DFT results

MnPd2F8 (space group #15) by r²SCAN+U → separation of the two highest valence bands in the VBM spin channel 0.01 eV
ZrTiGa2 (space group #47) by r²SCAN → ratio of absorption cross-section to particle volume for a small sphere suspended in water at wavelengths of 400 to 700 nm 14 μm²/μm³, ratio of absorption cross-section to particle volume for a small sphere suspended in water at wavelengths of 700 to 1350 nm 5.7 μm²/μm³
LaIn7 (space group #225) by r²SCAN → bulk modulus B 46 GPa
Cu6FeTiSe8 (space group #111) by r²SCAN → mean net atomic charge of Cu from Bader analysis 0.42 e, mean net atomic charge of Fe from Bader analysis 0.87 e, mean net atomic charge of Ti from Bader analysis 1.58 e, mean net atomic charge of Se from Bader analysis -0.62 e
Ti4Ni4Si7 (space group #139) by r²SCAN → plasma energy ħω_p 2.18 eV, root-mean-square Fermi velocity 2.13 ×10⁵ m/s, resistivity–mean free path product (ρλ) 24.7 ×10⁻¹⁶ Ω m², lowest plasma frequency ωp 1.92 eV, ħω_p (max) 2.62 eV, ρλ along the most favorable axis 19.3 ×10⁻¹⁶ Ω m²
K2PbHfTe4 (space group #10) by r²SCAN shifted to the HSE06 gap with spin–orbit coupling → refractive index in the long-wavelength limit 3.09, ε∞ 9.52, RI at 589 nm 4.10, double refraction at long wavelengths 0.661, optical birefringence at 589 nm 2.394, E_onset (direct absorption, α = 1/μm) 1.09 eV
SrLaGe3 (space group #63) by r²SCAN → EFG tensor eigenvalue Vzz for Sr 2.27 ×10²¹ V/m², asymmetry parameter η of the Sr EFG tensor 0.48, magnitude of e²qQ/h at the Sr site 16.7 MHz, highest-frequency Sr NQR line 2.74 MHz, EFG tensor eigenvalue Vzz for La -4.58 ×10²¹ V/m², asymmetry parameter η of the La EFG tensor 0.20
AgGaTe2 (space group I-42d) by HSE06 → calculated smallest valence-to-conduction band separation at the same k-point 1.24 eV, calculated Eg (with SOC) 1.02 eV, calculated Eg^dir (with SOC) 1.02 eV; vs measured: band gap 1.35 eV (chalcopyrite), band gap 1.32 eV
BaAgZnSn2 (space group #119) by r²SCAN → mean interband ε″ (800–2500 nm) 16
MgNiP2O7 (space group P-1) by r²SCAN+U → elastic constant C45 -16.2 GPa, elastic constant C46 3.3 GPa, elastic constant C56 -4.6 GPa
MgNbPtCu (space group #216) by r²SCAN → average atomic basin volume of magnesium from Bader analysis 5.2 Å^3, average atomic basin volume of niobium from Bader analysis 14.6 Å^3, average atomic basin volume of platinum from Bader analysis 26.4 Å^3, average atomic basin volume of copper from Bader analysis 16.1 Å^3
NiPd5Se8 (space group F-43m) by r²SCAN → shortest Ni–Se bond length 2.34 Å, shortest Pd–Se bond length 2.44 Å
La6C3F2 (space group #12) by r²SCAN → La 5d partial density of states at the Fermi level per eV per La atom 0.66, La 4f partial density of states at the Fermi level per eV per La atom 0.060, C 2p partial density of states at the Fermi level per eV per C atom 0.066, F 2p partial density of states at the Fermi level per eV per F atom 0.022
TlCrF3 (space group #127) by r²SCAN+U → E_form -2.4 eV/atom
La3InTe6 (space group #36) by r²SCAN+rVV10 → E_form -1.5 eV/atom
C16H12N2NiO5 (space group #2) by r²SCAN+rVV10 → bulk modulus B 14 GPa